First-principles data

With r²SCAN+rVV10, we obtain for Al2S3 (space group P-3m1, No. 164) a D_calc of 2.68 g cm⁻³, a formation energy with respect to competing phases of 79 meV/atom and a cohesive energy (E_coh) of 4.52 eV atom⁻¹. When Al2S3 (P61) is measured, the cohesive energy is 4.59 eV per atom (heats of formation). When Al2S3 (hexagonal, P63mc) is measured, the density is 2.37 g/cm³.
With band alignment in G0W0 (on r²SCAN's bands), we obtain for the (100) surface of GeTe (space group Pnma) a G0W0 ionization potential of 5.04 eV, an electron affinity from one-shot GW of 4.26 eV, a G₀W₀ band-edge margin for HER at pH 7 of -0.24 eV, a hole driving force for water oxidation (G0W0, pH 7) of -0.21 eV and a lower of the G0W0 driving forces for HER and OER on the most stable facet at pH 7 of -0.24 eV. When GeTe (R3m) is measured, the electron affinity is 4.2 eV (2e+20 carriers per cm³, from Al-Al2O3-GeTe junction, tunnelling).
Calculations on Na2Cu2ThTe4 (space group C2/m, No. 12) with r²SCAN yield a calculated bandgap of 0.52 eV.
With r²SCAN, we obtain for MgGa2SnN4 (space group I-42m) an atomic volume of 12.6 Å3/atom.
With r²SCAN+U, we obtain for Ba7PbLa16Cu4Pt4O40 (space group P1) a calculated bandgap of 1.66 eV.
With r²SCAN, against HSE06's band edges, we obtain for Cu incorporated on the Cd sublattice (Cu_{Cd}) in ordered CdSn0.5Si0.5P2 (space group I-4, No. 82) an acceptor CTL w.r.t. VBM of 0.44 eV and a depth ΔE of the deepest defect level from the closer of E_c and E_v of 0.44 eV.
Calculations on wurtzite-derived Zn2PN3 with r²SCAN yield an optical dielectric constant calculated with r2SCAN of 5.01.
With HSE06, we obtain for CeSn3O8 (space group Immm, No. 71) a magnetic moment of 0.00 μB/atom.
With r²SCAN, we obtain for Cr2VO6 (space group P42/mnm, No. 136) a {001} Wulff area fraction of 0.0 %.
Calculations on BaCrO4 (space group Pnma) with HSE06 yield a calculated smallest valence-to-conduction band separation at the same k-point of 4.40 eV. Measurements on BaCrO4 (Pnma) find an optical gap of 2.63 eV (at an unstated temperature).
Calculations on the (10-14) surface of BaGaGe (space group P63/mmc) with r²SCAN (remark: on (10−14), N next to Ba, H to Ba and Ga) yield a r2SCAN NH3* dissociation barrier of 1.00 eV, a DFT-r2SCAN reaction barrier for NH3 dissociation starting from the free molecule and clean surface of 0.34 eV and a r2SCAN transition-state energy for NH3 dissociation of 0.345 eV.
Calculations on BaAg2Te2 (space group Pnma) with a search for surface states (r²SCAN+rVV10) (remark: may differ on a face or cut of like energy) yield a calculated in-gap extent of unoccupied surface states below the bulk CBM of 0.00 eV, a calculated intrusion of filled surface bands into the bulk gap of 0.00 eV and a calculated total extent of surface states into the band gap of 0.00 eV.
Calculations on Fe2Zn (space group Cmcm) with r²SCAN yield an average energy of a set of vacancies of 0.96 eV.
With r²SCAN+rVV10, we obtain for Ca3Cu4Ge4 (space group Immm, No. 71) a bulk modulus B_0 of 78 GPa.
With r²SCAN, we obtain for AgO (space group P42/mmc, No. 131) a D_calc of 7.08 g cm⁻³, a formation energy with respect to competing phases of -36 meV/atom, a cohesive energy (E_coh) of 3.00 eV atom⁻¹ and a total density of states (TDOS) at E_F of 0.42 per eV per atom. Experimentally, AgO (P21/c) has a density of 7.483 g/cm³ (298 K).
With r²SCAN+rVV10, we obtain for Sm2InTe (space group Cmcm, No. 63) a D_calc of 7.52 g cm⁻³, a formation energy with respect to competing phases of -23 meV/atom and a total density of states (TDOS) at E_F of 0.48 per eV per atom.